Simulation summary

Task: estimate the DFT-LDA result for Zn5Ag (P4/mmm).
Answer: bulk modulus 125 GPa

Q: What does DFT (PBEsol) give for tetragonal YBaF5 (P4/mmm, no. 123)?
A: The lowest optical phonon at the zone centre (negative if imaginary) is 89.30 cm⁻¹, the mean electronic relative permittivity is 2.735, the long-wavelength refractive index (mean over directions) is 1.654 and the birefringence (extraordinary less ordinary index) is -0.025.

Q: What does DFT-LDA give for tetragonal In2SnGeN4 (I-42m, no. 121) (remark: doubtful: it includes the strain energy of another functional's geometry)?
A: The formation energy is -0.03 eV/atom.

Q: What does TASK give for cubic CoVSi (F-43m, no. 216) ((001) plane strained biaxially by +2.4%)?
A: The computed band gap is 0.73 eV.

Task: estimate the DFT (PBEsol) result for In3GaP3Sb (R3m) (-3% uniaxial strain along [1-100]) (remark: without LO-TO splitting).
Answer: highest zone-center phonon 349 cm-1

Q: What does r2SCAN meta-GGA give for orthorhombic PdZrGeSi (Pmn21, no. 31)?
A: The density of states within about 0.2 eV of the Fermi level is 0.240 states/eV per atom.

Task: estimate the PET-OMat-S (machine-learned potential) result for Hf2GaN (R-3m).
Answer: shear modulus (Hill average) 77.98 GPa, Young's modulus (Hill average) 199.6 GPa, elastic constant C11 267.2 GPa, elastic constant C12 80.08 GPa, elastic constant C13 96.32 GPa and elastic constant C33 280.7 GPa

Task: estimate the DFT (PBEsol) result for monoclinic VTa2N3 (Cm, no. 8).
Answer: lowest optical phonon at the zone centre (negative if imaginary) 179.4 cm⁻¹

Task: estimate the PET-OMat-S (machine-learned potential) result for tetragonal TiHf3C2N2 (P4/mmm, no. 123).
Answer: volume 11.6 Å³/atom

Task: estimate the TPSS result for tetragonal CoB (I41/amd, no. 141).
Answer: volume 7.7 Å³/atom
Experiment gives CoB (Pnma) a volume of 7.86 Å³/atom (diffraction).

Task: estimate the r2SCAN meta-GGA result for cubic GaCoFeV (F-43m, no. 216) ((001) plane strained biaxially by +1.6%) (remark: doubtful).
Answer: lowest optical phonon at the zone centre (negative if imaginary) 203.5 cm⁻¹

Q: What does PET-OMat-S (machine-learned potential) give for tetragonal CoLi2Ba2O2Se2 (I4/mmm, no. 139) (remark: doubtful: it relaxed to a cell whose proportions differ from the given one's by over 8%)?
A: The shear modulus (Hill average) is 33.32 GPa, the Young's modulus (Hill average) is 83.70 GPa, the elastic constant C11 is 107.1 GPa, the elastic constant C12 is 52.80 GPa, the elastic constant C13 is 37.20 GPa and the elastic constant C33 is 67.18 GPa.

Task: estimate the HSE06 hybrid DFT result for monoclinic AlIn2PAs2 (Cm, no. 8).
Answer: computed band gap 1.44 eV

Q: What does DFT (PBEsol) give for rhombohedral Sr2AsCl (R-3m, no. 166)?
A: The formation energy is -1.71 eV/atom.

Task: estimate the DFT (PBEsol) result for YRh2Sn (I4/mmm) (+4.5% shear strain between [110] and [001]).
Answer: lowest optical phonon at the zone centre (negative if imaginary) 116.2 cm⁻¹

Q: What does MACE-MPA-0 (machine-learned potential) give for tetragonal NiNb2 (I4/mcm, no. 140) ((100) plane strained biaxially by +1.6%) (remark: without LO-TO splitting)?
A: The highest zone-center phonon is 237 cm-1.